Q: What does LAK give for Cs3CuAgI (P4/mmm) ((1,1) superlattice) (remark: doubtful: it includes the strain energy of another functional's geometry)?
A: The formation energy is -0.54 eV per atom.

Task: estimate the SOGGA result for Na2SrS2 (P-3m1).
Answer: formation energy -1.44 eV per atom

Q: What does r²SCAN give for Ca2Ni3CuGe2 (P3m1)?
A: The volume is 17.7 Å³ per atom.

Q: What does TPSS give for GaAlSeS (P3m1)?
A: The calculated band gap is 1.60 eV.

Task: estimate the GGA-PBEsol result for Sc6In2CN (P4/mmm) ((1,1) superlattice).
Answer: density of states within about 0.4 eV of the Fermi level 0.368 states/eV per atom

Task: estimate the SevenNet-l3i5 (machine-learned potential) result for ScTiAu2 (P2/m) (2 + 2 superlattice).
Answer: shear modulus (Hill average) 24.70 GPa, Young's modulus (Hill average) 69.09 GPa, Poisson's ratio (Hill average) 0.398, longitudinal speed of sound in a polycrystal 3.664 km/s, transverse speed of sound in a polycrystal 1.506 km/s and elastic Debye temperature 191.7 K

Q: What does HSE give for Ti3V3MoFe (R3) (1 + 1 superlattice)?
A: The calculated band gap is 0.00 eV.

Q: What does GGA-PBEsol give for HfTi2AlN (Cmcm)?
A: The volume is 14.5 Å³ per atom.

Task: estimate the GGA-PBEsol result for L21 TiCo2Sn.
Answer: density of states within about 0.4 eV of the Fermi level 0.551 states/eV per atom, spin polarisation near the Fermi level 0.49 % and largest spin moment on one atom 1.031 μB
As measured, it has an ordered moment of 1.03 μB (for Co, Moment per Co).

Q: What does GGA-PBEsol give for CoPdPt6Ge4 (Pm)?
A: The calculated band gap is 0.00 eV.

Q: What does GGA-PBEsol give for Cu2AlGaS4 (P2221) (2 + 2 superlattice)?
A: The calculated band gap is 1.23 eV.

Task: estimate the rev-vdW-DF2 result for Ti2In (Cmcm).
Answer: density of states within about 0.4 eV of the Fermi level 1.096 states/eV per atom

Task: estimate the SCAN+rVV10 result for Cu6InSn (P-6m2) ((1,1) superlattice) (remark: doubtful: it includes the strain energy of another functional's geometry).
Answer: formation energy -0.01 eV per atom

Q: What does PBEsol+D3 give for BaSrPb2Br2 (R-3m) ((2,2) superlattice) (remark: doubtful: it includes the strain energy of another functional's geometry)?
A: The formation energy is -1.53 eV per atom.

Q: What does HSE06+D3 give for SiGeS2Se2 (C2/m) (1 + 1 superlattice)?
A: The calculated band gap is 2.84 eV.

Q: What does MACE-MPA-0 (machine-learned potential) give for rock-salt InAs?
A: The bulk modulus is 63 GPa.
Experimentally, it has a bulk modulus of 40.6 GPa (rock-salt, high-pressure phase, extrapolated to zero pressure, EDXD).

Q: What does DFT-LDA give for InGaP2 (P-421m) (2 + 2 superlattice)?
A: The calculated band gap is 1.08 eV.
As measured, Ga0.5In0.5P (alloy, F-43m) has a band gap of 1.9 eV (298 K, direct, random alloy (disordered Ga/In)).

Q: What does r²SCAN give for LaSc3As4 (Cmmm)?
A: The lattice constant a is 8.031 Å, the lattice constant b is 11.35 Å, the lattice constant c is 4.020 Å, the density is 5.197 g/cm³, the mean distance to the nearest neighbour is 2.785 Å and the mean distance from As to its 6 nearest neighbours is 2.842 Å.

Task: estimate the HSE result for Ag2In2SeSTe2 (R3m) ((1,1) superlattice) (remark: doubtful: it includes the strain energy of another functional's geometry).
Answer: formation energy -0.33 eV per atom

Task: estimate the r²SCAN result for Pt2Rh2CuAl3 (Pmm2) ((2,2) superlattice).
Answer: density 11.34 g/cm³, mean distance to the nearest neighbour 2.571 Å, lattice constant a 3.241 Å, lattice constant b 8.166 Å, lattice constant c 8.198 Å and mean distance from Rh to its 8 nearest neighbours 2.594 Å

Task: estimate the GGA-PBEsol result for AgCuAuInBi2 (Pmm2) ((1,1) superlattice).
Answer: density of states within about 0.4 eV of the Fermi level 0.367 states/eV per atom

Task: estimate the DD-r2SCANH result for SnO (Pmn21).
Answer: calculated band gap 2.40 eV
In experiments on SnO (P4/nmm), the band gap is 0.7 eV (indirect, approximate).

Task: estimate the GGA-PBEsol result for YLu (P-3m1) ((4,4) superlattice).
Answer: volume 29.3 Å³ per atom

Task: estimate the r²SCAN result for MgZn3Hg2Te2Se4 (Cm).
Answer: hole mass (harmonic mean over directions) 0.254 m_e